According to a learned potential, which relaxed it where DFT didn't, PdCu$_{2}$H$_{2}$ (space group P$\bar{3}$m1) has a volume, as a learned potential alone relaxes it of 8.75 Å³ per atom, a formation energy, as a learned potential alone relaxes it of 0.069 eV per atom and an energy above rivals, as a learned potential alone relaxes it of 157 meV per atom. At the r2SCAN, of the electrons alone, at long wavelengths level, NaGaCl$_{4}$ (space group I$\bar{4}$) shows a birefringence of 0.003 and a refractive index of 1.575. According to r2SCAN+rVV10, NaTe (space group Cmcm) has a lowest optical vibration at Γ of -38 cm⁻¹ and a highest vibration at Γ, with the longitudinal shift of 221 cm⁻¹. Experiment gives Na2MoO4 (Fd-3m) a highest zone-centre phonon of 888 cm⁻¹ (cubic spinel, powder, 300 K, Raman spectroscopy). According to DFT (r2SCAN), Na2MoO4 (space group Fd-3m) has a highest vibration at Γ, without the longitudinal shift of 910 cm⁻¹, a strongest Raman line between 700 and 1400 cm⁻¹ of 910 cm⁻¹, a scattering efficiency of the strongest Raman line between 700 and 1400 cm⁻¹ of 105.4 10⁻⁹ per cm and steradian, a scattering efficiency of all the Raman lines between 700 and 1400 cm⁻¹, longitudinal ones aside of 140.4 10⁻⁹ per cm and steradian and a share of the strongest Raman line between 700 and 1400 cm⁻¹ in the spectrum's area of 41 %.